Simulation summary

compound	symmetry	system	functional	remark	result	lab value
LiYSiO4	P21/c	-	HSE	-	computed smallest direct gap 6.98 eV	-
tetragonal MgAl	P4/mmm, No. 123	(201) facet	r²SCAN	-	work function φ 3.83 eV	-
half-Heusler LiAlSi	-	(111) facet	r²SCAN	may be polar	E_surf 1.03 J/m2	-
D024 TiPt₃	-	(101̄0) facet	r²SCAN	-	E_surf 2.11 J/m2	-
monoclinic GeSiSe₃	P2₁/c, No. 14	-	r2SCAN+D4	-	volume per atom 25.8 A^3/atom	-
V25O32	P1	-	r2SCAN+U	-	mass density 4.98 g/cm^3; energy relative to competing phases 11 meV/atom	-
cubic Li₂NiGa	F4̄3m, No. 216	-	r²SCAN	-	electrical resistivity at 300 K 8.2 μΩ cm	-
Mg2ZnO3	Immm	(001) surface	r²SCAN	-	E_surf 1.01 J/m2	-
monoclinic Ag₂HgSnTeSe₃	Cm, No. 8	-	r2SCANh	-	volume per atom 29.4 A^3/atom	-
cubic Sc₂RhAl	Fm3̄m, No. 225	spin-orbit: if heavy	isotropic Eliashberg theory in r2SCAN	-	T_c (isotropic Migdal–Eliashberg) 0.1 K	-
orthorhombic Ga₂O₃	Cmc2₁, No. 36	-	r²SCAN	-	magnetic moment per atom 0.00 μB per atom	-
monoclinic Na₃Mg₂SbO₆	C2/m, No. 12	(131) facet	r2SCAN+rVV10	-	IP 4.83 eV	-
triclinic Cu₂InGaTeS₃	P1, No. 1	-	r²SCAN	-	volume per atom 21.9 A^3/atom	-
orthorhombic TaW	Imma, No. 74	-	r²SCAN	-	modulus of elasticity in shear 91 GPa; modulus of elasticity 244 GPa	-
orthorhombic Zr₄GeN₂	Cmcm, No. 63	-	r²SCAN	-	magnetic moment per atom 0.00 μB per atom	-
cubic La₂Bi₂O₇	Fd3̄m, No. 227	-	r2SCAN, with independent particles	-	extinction coefficient k of the film at 248 nm 0.44; index of refraction of the film at 248 nm 2.29	-
orthorhombic NbPS	Immm, No. 71	-	linear response in r2SCAN	-	λ_ep (r2SCAN) 0.62	-
Nb3Co	Pm-3n	(211) surface	r²SCAN	-	E_surf 2.52 J/m2	-
monoclinic La(CN₂)Cl	P2₁/m, No. 11	-	r2SCANh, of the electrons alone, at long wavelengths	-	birefringence magnitude 0.389; refraction index 2.057	-
monoclinic Y₂VO₅	C2/c, No. 15	-	HSE06, on the structure from r2SCAN+U, of the electrons alone, at long wavelengths	-	birefringence magnitude 0.077; refraction index 1.947	-
Cu2InAlSeS3	P1	-	r²SCAN	-	κ_L along a at room temperature (BTE, r2SCAN) 5.80 W/m·K; BTE-calculated b-direction phonon thermal conductivity κ_ph at room temperature in r2SCAN 5.54 W/m·K; lattice thermal conductivity along [001] at room temperature obtained by solving the BTE with r2SCAN force constants 5.60 W/m·K; phonon mean free path at 50% cumulative lattice thermal conductivity at room temperature (BTE, r2SCAN) 170.7 nm; directionally averaged lattice thermal conductivity κ_l at room temperature for a monoisotopic composition (Peierls–Boltzmann equation, r2SCAN) 5.67 W/m·K; r2SCAN BTE 4ph share of heat-carrying phonon scattering at room temperature 12.7 %	-
monoclinic Ti₃Mo₁₃	C2/m, No. 12	-	r2SCAN+rVV10	-	mass density 9.32 g/cm^3; energy relative to competing phases 0 meV/atom; cohesive energy of the solid 5.93 eV/atom; DOS at E_F 0.49 per eV per atom	-
tetragonal Bi₂NiO₆	P4₂/mnm, No. 136	temperature: 300, mass of: Ni, mass: 209.0	Boltzmann equation in r2SCAN+U, with Ni's mass set to 209	-	average phonon linewidth-to-frequency ratio at room temperature from the r2SCAN+U Boltzmann transport equation with the mass of one element modified 1.14 %; interband tunnelling share of the lattice thermal conductivity at room temperature (Boltzmann equation, r²SCAN+U, modified mass for one element) 2.08 %; four-phonon scattering fraction for heat-carrying phonons at room temperature (BTE, r2SCAN+U, one element's mass changed) 8.5 %; phonon mean free path at 50% cumulative lattice thermal conductivity at room temperature (BTE, r2SCAN+U, one element's mass changed) 48.1 nm	-
orthorhombic ScTi₂N₃	Immm, No. 71	-	isotropic Eliashberg theory in r2SCAN	-	T_c (isotropic Migdal–Eliashberg) 4.3 K	-
Fe3Pt	Fm-3m	-	r²SCAN	-	volume per atom 13.0 A^3/atom	Fe3Pt (Pm-3m): volume = 12.97 Å³/atom (diffraction)
Ag2HgGeSe3S	P1	(101) surface	r²SCAN	-	E_surf 0.27 J/m2	-
orthorhombic CuCrHfSe₄	Imma, No. 74	-	r²SCAN	-	magnetic moment per atom 0.00 μB per atom	-
Ti3Sn	Cmcm	-	GGA-PBEsol	-	E_form -0.34 eV/atom	-
monoclinic Be₂Si₂AsP₃	C2, No. 5	-	r2SCAN+rVV10	-	E_form -0.41 eV/atom	-
SrCa4O5	I4/m	carriers: electrons	PBEsol, with HSE06's band energies	-	electron mobility along the highest-mobility axis (full matrix elements) 64 cm2/V·s; basal-plane electron mobility (tetragonal, trigonal or hexagonal crystal) 57 cm2/V·s; μ_e ∥ c in a uniaxial crystal 64 cm2/V·s; electron mobility weighted by the density-of-states effective mass to the power 3/2 74 cm2/V·s; τ_m (electrons) 19 fs; abs(S) at n_e = 10¹⁸ cm⁻³ (same model) 470 μV K⁻¹	-
tetragonal Pt₂CuAl	P4/mmm, No. 123	-	G0W0@r2SCAN	-	inelastic lifetime τ of 2 eV electrons in the G0W0 approximation 13.5 fs; λ_IMFP of electrons at an energy of 2 eV (G0W0) 14.1 nm; λ_IMFP of electrons at an energy of 5 eV (G0W0) 3.4 nm; G0W0 hole lifetime at 2 eV 9.0 fs; inelastic mean free path (IMFP) of 2 eV holes from G₀W₀ 1.9 nm	-
o-Zr₃N₄	-	-	r2SCAN+rVV10	-	modulus of elasticity in shear 100 GPa; modulus of elasticity 258 GPa	Zr3N4 (Pnma): Young's modulus = 171.5 GPa (film, mean of five paired hardness and modulus readings)